Formula, Symmetry, System, Method, Remark, Result, expt.
Tl3CdSbO5, C2/m, -, DFT-HSE06, -, calculated energy band gap 2.05 eV, -
Mn2FeNbO6, #146, -, r2SCAN+U, -, average volume per atom 11.3 Å^3/atom, -
R-Nb2O5, C2/m, -, r2SCAN+rVV10, -, rigidity modulus 55 GPa; Young modulus 149 GPa, "Nb2O5 (P2/m): shear modulus = 58.5 GPa (polycrystal, 295 K, sonic resonance); Nb2O5 (phase not stated): Young's modulus = 180 GPa (298 K)"
SrCu2, #191, -, DFT-r2SCAN, -, bulk modulus B0 51 GPa, -
IrSiP, #31, -, DFT-r2SCAN, the crystal is unstable, exothermicity of the O2 uptake reaction 10.31 eV per molecule, -
SrMnHf2O6, #63, -, r2SCAN+U, -, calculated energy band gap 3.91 eV, -
Ti9N, #193, -, DFT-r2SCAN, -, calculated energy band gap 0.00 eV, -
LiFeNiGe, #216, -, DFT-r2SCAN, -, magnetic moment per atom 0.00 μ_B/atom, -
CsLaRu2O7, #123, metal: Li, DFT-r2SCAN, -, reductive stability limit versus lithium metal 3.39 V; Li capacity of the first reduction step 25 mAh/g, -
TbFeH3, #221, -, DFT-PBE, 4f levels left out, calculated energy band gap 0.00 eV, -
KMnAs, P4/nmm, -, DFT-PBE, -, formation energy from the elements -0.38 eV per atom, -
BaIn2Ge2, Pnma, -, DFT-r2SCAN, -, ρ_calc 5.98 g/cm3; formation energy with respect to competing phases 8 meV atom⁻¹; atomisation energy per atom 3.36 eV per atom; density of states at the Fermi level 0.09 per eV per atom, -
ordered Hg0.8Cd0.2O, #5, -, DD-r2SCANH with spin-orbit coupling, -, calculated energy band gap 2.63 eV, -
beta-MgCl2, P-3m1, -, vdW-DF-cx, -, average volume per atom 22.8 Å^3/atom, volume = 22.68 Å³/atom (diffraction)
Ag3AuTe2, #7, -, DFT-HSE06, -, calculated energy band gap 0.81 eV, "Ag3AuTe2 (cubic petzite, I4132): band gap = 0.58 eV (powder, 300 K, UV-Vis-NIR diffuse reflectance)"
KBa4Bi3O, I4/mcm, -, HSE06 with spin-orbit coupling, -, difference between the direct and fundamental band gaps (HSE06+SOC) 0.11 eV; SOC-induced band gap narrowing (HSE06) 0.24 eV, -